Calculated properties

Within r²SCAN+rVV10, a F adatom on Cu(110) (remark: not checked against measurements) is found to have an adsorption energy from the free atom (negative if bound) of -4.282 eV. Within harmonic transition-state theory on optB88-vdW//rev-vdW-DF2, SiI2* → SiI* + I* on the Ni/Si-terminated NiSi(010) surface (lattice parameters b < a < c) (remark: the same calculation in rev-vdW-DF2 missed its lab check on barriers) is found to have a log10 of the forward rate constant in s⁻¹ (200 °C) of 10.3, a log10 of the forward rate constant in s⁻¹ (300 °C) of 10.8, a log10 of the forward rate constant in s⁻¹ (400 °C) of 11.1, a log10 of the backward rate constant in s⁻¹ (300 °C, per site at unit coverages) of 8.6 and a log10 of the reaction probability per collision from the gas (300 °C) of 0.0. Within r²SCAN, an O atom (bonded to 4 In; 3.56 Å from the defect) at interstitial H (charge -1; as H on metal; nearest metals In at 1.8 Å, In at 2.0 Å, In at 2.8 Å, In at 3.2 Å and In at 3.3 Å) in amorphous form of In2O3 (remark: not checked against measurements; a learned potential made the glass; usually not the lowest form at this charge; without the cell's charged background, about 0.2 eV higher per unit of positive charge; with the core hole its sign may differ) is found to have an initial-state O 1s binding-energy shift (relative to its element's mean in the defect-free film) of 0.28 eV and an initial-state O 1s binding-energy shift (relative to the same atom without the defect) of -0.07 eV. A C atom (in C9H15Pt; bonded to 2 H and C, and to 2 Ru of the surface) of the adsorbed product of the step Pt(MeCp)Me3 → C9H15Pt* + H* (Pt(MeCp)Me3 dissociates at a C-H bond of the ring's methyl) on Ru(0001), with a quarter layer of O in hcp hollows (2×2) (coverage 0.99 per nm²) was studied in RPBE ΔSCF on r²SCAN+rVV10 geometries (remark: its lab check passed, but had no case like this; the product may have lower forms), where its core-level C 1s binding energy (from the Fermi level, calibrated to one measured line) equals 283.98 eV. A Ge vacancy in α-germanium (total spin moment of 1 μB in the -3 charge state and 0 μB in the -4 charge state) was studied in r²SCAN (remark: one charge would lose its carrier to a band; depends on the cell's size; such values missed their lab check), where its relaxation energy (charge -3, from the geometry of charge -4) equals 0.03 eV, its Huang Rhys factor (charge -3, from the geometry of charge -4) equals 3.1, its effective phonon energy (charge -3, along the -3/-4 configuration coordinate) equals 10 meV, its relaxation energy (charge -4, from the geometry of charge -3) equals 0.04 eV, its Huang Rhys factor (charge -4, from the geometry of charge -3) equals 3.7 and its effective phonon energy (charge -4, along the -3/-4 configuration coordinate) equals 12 meV. The reaction Si-O + HBr → Si-Br + H-O of one molecule with one Si-O bond in amorphous porous organosilicate (SiCOH) with a 2:3 molar ratio of methyl groups to silicon (Si27C18O45H54 structural model) (attack at the Si of one SiO4 unit, 1.62 Å bond taken as typical, leaving O shared by 2 Si with a bridging angle of 141°) was studied in r²SCAN+rVV10 (remark: the glass is a bond-switching model), where its theoretical gap of the cell at Γ (before the molecule comes) equals 6.24 eV, its theoretical gap of the cell at Γ (with the molecule beside it, before it reacts) equals 6.02 eV, its theoretical gap of the cell at Γ (at the transition state) equals 5.39 eV and its theoretical gap of the cell at Γ (in the product) equals 5.93 eV. Within transition-state theory on rev-vdW-DF2//r²SCAN+rVV10, the reaction [C6H4N3]* + Hf(NMe2)4 → NMe2* + [C6H4N3]Hf(NMe2)3 (Hf(NMe2)4 = tetrakis(dimethylamido)hafnium) at a full inhibitor layer of benzotriazole (bound by benzotriazole + OH* → C6H4N3* + H2O; 2.1 per nm²), less one molecule per cell, on a-SiO2 slab with 4.1 surface OH per nm² (1.45 nm² slab cell, gas phase at 10 Pa) (remark: not checked against measurements; an unconfirmed saddle; one patch of a glass that a learned potential made; the reference layer relaxed to a lower form; the slab has a lower form; with estimated vibrations) is found to have a Arrhenius activation energy of the reaction from the adsorbed state (250 °C) of 0.34 eV, a log10 of the rate constant of the reaction from the adsorbed state in s⁻¹ (250 °C) of 9.8, a log10 of the reverse rate constant in s⁻¹ (250 °C) of 1.2 and a log10 of the reaction probability per collision (250 °C) of -4.5. Within r²SCAN on r²SCAN+rVV10 geometries, a C atom (bonded to O and S, and to Ir of the surface) of intact adsorbed COS on (111) surface of iridium with 25% of its fcc hollows occupied by oxygen in a 2×2 superstructure (coverage = 0.98/nm2) (remark: at best metastable, as a reacted form is lower) is found to have a Bader charge of C (ground state) of 0.87 e, a Bader charge of C (with the core hole, counting its charge) of 0.05 e and an adsorbate's gain of Bader electrons with the core hole (which overstates the charge transfer) of 0.97. Within r²SCAN-D4//ωB97X-D3(BJ), the gas-phase dissociative ionization e⁻ + HfMeF → HfF⁺ + CH3 + 2 e⁻ (remark: not checked against measurements; the spin-orbit correction may lower a closed shell slightly too much) is found to have a thermochemical threshold energy at 0 K of 9.96 eV. Within LAK on r²SCAN geometries, an O atom (bonded to 3 In and 1 Ga at 2.03 to 2.50 Å) in amorphous InGaZnO4 (defect-free, quenched sample 4) (remark: such values missed their lab check; a learned potential made the glass) is found to have a quadrupole coupling C_Q of ¹⁷O of 4.74 MHz. Within harmonic transition-state theory on RPBE//rev-vdW-DF2, the reaction Mo(C6H6)* + O* → Mo* + cyclo[CH(O)CHCHCHCHCH]* on Mo(110) (remark: only an estimate, as no saddle converged) is found to have a log10 of the forward rate constant in s⁻¹ (200 °C, per site at unit coverages) of -9.5, a log10 of the forward rate constant in s⁻¹ (300 °C, per site at unit coverages) of -5.6, a log10 of the forward rate constant in s⁻¹ (400 °C, per site at unit coverages) of -2.9 and a log10 of the backward rate constant in s⁻¹ (300 °C, per site at unit coverages) of 11.0. Within RPBE, Ag on Co's site in B20 CoSi in P213 (remark: not checked against measurements) is found to have a relaxation volume of 9.3 Å³, a slope of the formation energy with tensile biaxial strain in the (001) plane of -145 meV/% and a slope of the formation energy with tensile strain under uniaxial stress along [100] of -52 meV/%. the gas-phase dissociation SeMe(NHMe)⁺ → Se(NHMe)⁺ + CH3 was studied in ωB97M-V//ωB97X-D3(BJ) (remark: not checked against measurements), where its dissociation energy at 0 K equals 2.84 eV. the gas-phase dissociative electron attachment e⁻ + HfI3 → HfI2⁻ + I was studied in B2GP-PLYP-D3(BJ)//ωB97X-D3(BJ) (remark: not checked against measurements; includes a large, rough spin-orbit shift), where its thermochemical threshold energy at 0 K equals 2.30 eV. an O vacancy near the interface of HfO2/SiO2 on Si(110) (2.5 Å into the amorphous SiO2 from interface 1, the upper (110) face of Si against SiO2, at a site bonded to 2 Si, Fermi level at the VBM of Si, against O2 molecules) was studied in r²SCAN (remark: one site in one model; not checked against measurements), where its formation energy (charge 0) equals 4.51 eV. Within RPBE//r²SCAN+rVV10, the reaction I* + H* → HI(g) (recombinative desorption) at neighbouring atoms of two dimers in one row (Si-I and Si-H) on otherwise bare Si(001)-(2×1) (A = 2.36 nm² per surface cell) (remark: r2SCAN+rVV10 missed its lab check on barriers; a bare dimer is flat rather than buckled in some state; no saddle was found; the reference surface relaxed to a lower form) is found to have an activation barrier of 2.06 eV. the pristine monoclinic ZrO2(-111) slab after swapping 5.3 O atoms per nm² for 2 F atoms each (surface area of 1.33 nm² per cell) was studied in r²SCAN+rVV10, where its shift of the vacuum level from the unmodified surface (against the potential deep in the slab) equals 1.85 eV. atomic C on the Si-terminated C54-TiSi2(111) surface (axes a < b < c, 1.5 C atoms/nm², most stable site) was studied in rev-vdW-DF2 (remark: the clean surface is partly reconstructed; a host atom moved far off its site), where its height of C above the clean surface's top atoms equals 0.07 Å, its distance from C to the nearest Si equals 1.89 Å, its distance from C to the nearest Ti equals 2.22 Å and its Bader charge of C equals -2.40 e. Within harmonic transition-state theory on optB88-vdW//rev-vdW-DF2, chlorine transfer to the surface (MoO2Cl2* → MoO2Cl* + Cl*) on tetragonal MoSi2(112) with Si termination and an initial Cl adatom density of 8.1 nm⁻² (in-plane cell area 1.24 nm²) (remark: the same calculation in rev-vdW-DF2 missed its lab check on clean surfaces' barriers; the layer has a lower arrangement that the search missed; the surface itself rearranges; the layer rearranges into a higher form than its reference, and a lower one may exist; may include a further rebuilding of the surface; no saddle was found on the path; may be too fast, as any rise to the separated fragments isn't counted) is found to have a log10 of the reaction probability per collision from the gas (300 °C, if the layer doesn't block it) of -0.4. An O atom (bonded to 2 In and 1 Ga; 2.52 Å from the defect) at interstitial H (charge -1; as H on metal; nearest metals In at 1.9 Å, In at 2.0 Å, Ga at 2.8 Å, Ga at 3.0 Å and In at 3.1 Å) in a-InGaZnO (In:Ga:Zn = 10:1:1) was studied in HSE06 on r²SCAN geometries (remark: such values missed their lab check; a learned potential made the glass; usually not the lowest form at this charge), where its quadrupole coupling C_Q of ¹⁷O equals 5.19 MHz. Within PBEsol + Boltzmann transport with a constant mean free path, ZrTi2Ni9 in R-3m (r2SCAN structure) (remark: not checked against measurements) is found to have a transverse orbital magnetoresistance Δρ/ρ (averaged over three axes, with field times mean free path at 100 T nm) of 1.1 %, a transverse orbital magnetoresistance Δρ/ρ (averaged over three axes, with field times mean free path at 1000 T nm) of 42 %, a longitudinal orbital magnetoresistance Δρ/ρ (averaged over three axes, with field times mean free path at 100 T nm) of 0.39 % and a longitudinal orbital magnetoresistance Δρ/ρ (averaged over three axes, with field times mean free path at 1000 T nm) of 11 %. Pd_2 on clean GaN(10-10) (lowest-lying isomer found, unreacted with the support) was studied in r²SCAN+rVV10 (remark: this method missed its lab check), where its binding energy per atom against isolated adatoms (positive if bound) equals 0.19 eV, its energy to detach one atom as an isolated adatom equals 0.37 eV and its binding energy per atom against free atoms (positive if bound) equals 3.14 eV. Within HSE06, Ar in an interstitial position in 3C-silicon carbide in F-43m, no. 216 (remark: the carriers may be the host's own; a lower state may be missing; this method missed its lab check on levels) is found to have an emission width at 300 K (hole capture at charge +1) of 0.39 eV. Within HSE06 + transition-state theory with a kT/h prefactor, vacant O site near the junction of SiO2 with the (001) surface of Si (1.3 Å into the amorphous SiO2 from interface 1, total charge +1, reaction: Si-H-Si → Si-Si + H on a nearby anion) (remark: one path at one site in one model; not checked against measurements) is found to have a log10 of the zero-point-corrected forward rate per second (at 125 °C) of -14.8 and a log10 of the zero-point-corrected forward rate per second (at 400 °C) of -3.3. Within LAK on r²SCAN geometries, a Ga atom (neighbours O at 1.82, 1.83 and 1.86 Å; H at 1.62 Å; nearest metal Zn at 3.09 Å; 1.39 Å from the defect) at an O vacancy holding two H (charge +2; as one H on metal and a hydroxyl; the missing O was bonded to 2 Ga and 1 Zn; nearest metals Ga at 1.4 Å, Zn at 1.9 Å, Ga at 2.3 Å, Zn at 3.6 Å and Zn at 3.6 Å) in amorphous ternary oxide containing gallium and zinc in a mole ratio of 1 to 5 (remark: such values missed their lab check; a learned potential made the glass; includes a lasting rearrangement of the glass) is found to have a quadrupole coupling C_Q of ⁷¹Ga of 7.3 MHz and a field-gradient asymmetry η of 0.09. Within rev-vdW-DF2, Mo(NH3)F2* on the Mo/N-terminated β-Mo2N(001) surface is found to have a shortest bond from adsorbate Mo to surface Mo of 2.29 Å, a shortest bond from adsorbate F to surface Mo of 2.14 Å, a Mo-F bond length within the adsorbate of 2.05 Å, a Mo-N bond length within the adsorbate of 2.26 Å and a N-H bond length within the adsorbate of 1.02 Å. Within HISS, V_O + F near the interface of a-Al2O3 on a-InGaZnO4 (1.2 Å into the a-Al2O3 from interface 1) (remark: one site in one model; includes a wider rearrangement of the stack; a lower structure may be missing; not checked against measurements) is found to have a passivation reaction energy (negative if exothermic) exchanging atoms with F2 molecules (Fermi level at mid-gap of amorphous InGaZnO4) of -2.65 eV and a passivation reaction energy (negative if exothermic) from HF, releasing 1/2 H2 (Fermi level at mid-gap of amorphous InGaZnO4) of 0.39 eV. the aqueous cleavage of the Si-Si bond of Si(SiH3)(NH2)(OH)-SiH3 (a cluster model of silicon with nitrogen) by OH⁻ (3 further explicit waters, etchant at 1 mol/L, associative path) was studied in LC-ωPBE-D3(BJ)/SMD//B3LYP-D4 (remark: this method missed its lab check), where its Gibbs energy of the product complex relative to the separated reactants (25 °C) equals -95.4 kJ/mol. Ti3B4 in Immm, no. 71 (cell setting with a < b < c) was studied in r²SCAN, where its lattice constant a equals 3.033 Å, its lattice constant b equals 3.256 Å and its lattice constant c equals 13.720 Å. In the lab, Ti3B4 (Immm) shows a = 3.259, b = 13.73, c = 3.032 Å (powder X-ray diffraction, on the paper's own axes). Si-site Pt in niobium disilicide in P6222, no. 180 was studied in r²SCAN, where its relaxation volume (243-site supercell) equals 5.8 Å³, its distance from the defect atom to the nearest Si atom equals 2.53 Å and its Bader charge of the Pt defect atom equals -1.32 e. the polar Pca2₁ phase of HfO2 with 6.25 cat.% Al and compensating vacancies on 1.56% of O sites (lattice-matched to the polar phase's (001) plane under +1% biaxial strain, own minimum-energy orientation, cation disorder from a single Hf30Al2O63 SQS) was studied in r²SCAN+rVV10 (remark: not checked against measurements), where its shortest edge of the pseudocubic cell equals 4.976 Å, its middle edge of the pseudocubic cell equals 5.048 Å and its longest edge of the pseudocubic cell equals 5.275 Å. gaseous PdOCl (name: chlorooxopalladium) was studied in r²SCAN-D4//ωB97X-D3(BJ) (remark: the doublet is spin-contaminated, so the true gap may differ much), where its electronic energy of the doublet relative to the quartet equals 0.22 eV.